Simulation summary

Within DFT (PBEsol), 8H-SiC (P63mc) (-4.5% uniaxial strain along [0001]) is found to have a cell volume per atom of 10.0 A^3/atom. In the lab, unstrained SiC (8-layer polytype, P63mc) shows a volume of 10.34 Å³/atom (diffraction).
CuZn4As3 (P-6m2) was studied in MACE-MPA-0 (machine-learned potential) (remark: doubtful: it relaxed to a cell whose proportions differ from the given one's by over 8%), where its cell volume per atom equals 19.4 A^3/atom.
In2GaSb2As (Imm2) was studied in WC, where its cell volume per atom equals 30.4 A^3/atom.
Within DFT (PBE), fcc calcium is found to have a cell volume per atom of 42.2 A^3/atom. In experiments on it, the volume is 43.63 Å³/atom (299 K, diffraction).
GeC (germanium carbide) (P3m1) was studied in DFT-LDA, where its cell volume per atom equals 11.4 A^3/atom.
Within PET-OMat-S (machine-learned potential), Co2Cu3Al2 intermetallic (R3m) is found to have a cell volume per atom of 12.4 A^3/atom.
Within r2SCAN meta-GGA, HfSiO4 (Fmmm) (-2.4% uniaxial strain along [010]) is found to have a cell volume per atom of 23.2 A^3/atom. As measured, unstrained HfSiO4 (I41/amd) has a volume of 10.73 Å³/atom (diffraction).
Within AM05, SnSi2Ge3 (I-4m2) is found to have a cell volume per atom of 23.9 A^3/atom.
Within DFT (PBE), L12 NbRh3 is found to have a cell volume per atom of 14.7 A^3/atom. Measurements on NbRh3 (Pm-3m) find a volume of 14.34 Å³/atom (diffraction).
body-centered cubic titanium was studied in CHGNet 0.3.0 (machine-learned potential), where its cell volume per atom equals 17.5 A^3/atom. Measurements on it find a volume of 17.68 Å³/atom (298 K, diffraction).
Within DFT (PBE), alpha-thallium is found to have a cell volume per atom of 31.5 A^3/atom. Experiment gives Tl (P63/mmc) a volume of 28.04 Å³/atom (5 K, diffraction).
LaMnGa2 intermetallic (P4/mmm) (-2.4% biaxial strain in the (001) plane) was studied in MACE-MPA-0 (machine-learned potential), where its cell volume per atom equals 19.6 A^3/atom.
body-centered cubic silver was studied in r2SCAN+D3(BJ), where its cell volume per atom equals 17.0 A^3/atom. As measured, Ag (Fm-3m) has a volume of 17.06 Å³/atom (diffraction).
Within MACE-MPA-0 (machine-learned potential), titanium copper oxide (TiCu3O4) (P2/m) (at 3 GPa) is found to have a cell volume per atom of 11.7 A^3/atom.
Within DFT (PBE), Au4Ag intermetallic (R-3m) is found to have a cell volume per atom of 17.9 A^3/atom.
ZrMo3S8 (Pmm2) (+2.4% biaxial strain in the (010) plane) was studied in GFN1-xTB (tight binding) (remark: doubtful: it relaxed to a cell whose proportions differ from the given one's by over 8%), where its cell volume per atom equals 19.4 A^3/atom.
Within DFT (PBEsol), A15 Mo3Al is found to have a cell volume per atom of 14.9 A^3/atom.
Within DFT (PBEsol), Ga5AlN6 (Pm) is found to have a cell volume per atom of 11.2 A^3/atom.
Within DFT (PBEsol), scandium indium nitride (Sc4InN5) (R-3m) is found to have a cell volume per atom of 11.4 A^3/atom.
VSSe (P3m1) (+1% biaxial strain in the (0001) plane) was studied in PBE+D3(BJ), where its cell volume per atom equals 18.0 A^3/atom.
B2 VMn (-1% biaxial strain in the (001) plane) was studied in PET-OMat-S (machine-learned potential), where its cell volume per atom equals 11.7 A^3/atom. In the lab, unstrained VMn (Pm-3m) shows a volume of 12.19 Å³/atom (diffraction).
hafnium nitride (Hf3N2) (R3m) (-1.6% biaxial strain in the (10-10) plane) was studied in CHGNet 0.3.0 (machine-learned potential), where its cell volume per atom equals 13.9 A^3/atom.
Within PBE+D3, Al5PSb4 (R3m) is found to have a cell volume per atom of 27.8 A^3/atom.
Within PET-OMAD-S (machine-learned potential), InGaTe3 (P63/mmc) is found to have a cell volume per atom of 31.3 A^3/atom.
Within PET-OMAD-S (machine-learned potential), GeSiO4 (P2/c) (+1% biaxial strain in the (001) plane) is found to have a cell volume per atom of 8.6 A^3/atom.
Within PBE+D3(BJ), A-type lanthanum oxide (+0.75% biaxial strain in the (0001) plane) is found to have a cell volume per atom of 16.6 A^3/atom. Experimentally, unstrained La2O3 (Ia-3) has a volume of 18.62 Å³/atom (diffraction).
Within DFT (PBEsol), KNiS6I (P312) is found to have a cell volume per atom of 25.7 A^3/atom.
Within DFT-LDA, Ga4TeSeS2 (P3m1) (+0.5% biaxial strain in the (0001) plane) is found to have a cell volume per atom of 23.6 A^3/atom.
Within AM05, α-tungsten trioxide (P4/nmm) is found to have a cell volume per atom of 13.9 A^3/atom. In experiments on it, the volume is 13.83 Å³/atom (diffraction).
Within DFT (PBE), Ga6InAs3Sb4 (R3m) is found to have a cell volume per atom of 28.2 A^3/atom.
TaAl intermetallic (P-6m2) was studied in LAK, where its cell volume per atom equals 17.5 A^3/atom.
indium gallium phosphide (InGaP2) (P3m1) was studied in GFN1-xTB (tight binding), where its cell volume per atom equals 24.1 A^3/atom.